Computed values

Q: What does r2SCAN+D4 give for kyanite (Al2SiO5) in P-1 (-1.6% uniaxial strain along [100])?
A: The hole mass (harmonic mean over directions) is 2.507 m_e.

Q: What does PBEsol give for Al2LaO6Y in Imm2 (pressurized to 12 GPa) (remark: doubtful)?
A: The hole mass (harmonic mean over directions) is 1.014 m_e.

Q: What does r2SCAN give for Al4CO4 in Cmc21 (biaxially strained by -1% in the (001) plane) (remark: doubtful)?
A: The hole mass (harmonic mean over directions) is 5.067 m_e.

Q: What does r2SCAN+D4 give for AuCa2P in R3m?
A: The hole mass (harmonic mean over directions) is 1.140 m_e.

Q: What does PBEsol give for Cs2SnCl2At2 in I4/mmm?
A: The hole mass (harmonic mean over directions) is 0.260 m_e, the shear modulus (Hill average) is 4.43 GPa, the Young's modulus (Hill average) is 12.08 GPa, the elastic constant C11 is 37.64 GPa and the elastic constant C12 is 9.91 GPa.

Task: estimate the r2SCAN result for AsB8P6Sb in Amm2.
Answer: hole mass (harmonic mean over directions) 0.266 m_e

Task: estimate the PBEsol result for CdPtF6 in P-31c (remark: doubtful).
Answer: hole mass (harmonic mean over directions) 6.087 m_e

Task: estimate the vdW-DF-cx result for WZ InP (+1.5% shear, axes [0001] and [1-100]).
Answer: hole mass (harmonic mean over directions) 0.126 m_e, energy relative to the unstrained cell 0.444 meV/atom and shear stress 0.364 GPa
Experimentally, InP (P63mc) has a hole mass of 0.25 m_e (nanostructure, in the basal plane, magneto-photoluminescence up to 29 T).

Q: What does r2SCAN+rVV10 give for PbS2Sn in Amm2 (biaxially strained by -1% in the (001) plane) (remark: doubtful)?
A: The hole mass (harmonic mean over directions) is 0.209 m_e.

Task: estimate the HLE17 result for ClGeH3 in Cmc21 (biaxially strained by +1% in the (001) plane) (remark: doubtful).
Answer: hole mass (harmonic mean over directions) 2.232 m_e

Task: estimate the LDA result for AuSeTl in Cmcm (remark: doubtful: the gap is so narrow that the bands may be inverted).
Answer: hole mass (harmonic mean over directions) 0.552 m_e

Q: What does r2SCAN+D3(BJ) give for C14H14F2N2OZn in P-1 (remark: doubtful)?
A: The hole mass (harmonic mean over directions) is 1.824 m_e.

Q: What does mBJ give for Se3Sn2Sr in Immm?
A: The hole mass (harmonic mean over directions) is 0.176 m_e.

Task: estimate the mTASK result for MgS6Zn5 in C222 (-3% [001] uniaxial strain).
Answer: hole mass (harmonic mean over directions) 0.551 m_e and median energy of the optical transitions 8.572 eV

Q: What does LDA give for AlBaGeH in P3m1 (+1.5% [0001] uniaxial strain)?
A: The hole mass (harmonic mean over directions) is 0.582 m_e, the energy relative to the unstrained cell is 0.690 meV/atom and the uniaxial stress, positive in tension is 0.828 GPa.

Task: estimate the r2SCAN result for AlGa4InP6 in Pmm2 (+1% [001] uniaxial strain).
Answer: hole mass (harmonic mean over directions) 0.257 m_e, energy relative to the unstrained cell 0.569 meV/atom and uniaxial stress, positive in tension 0.993 GPa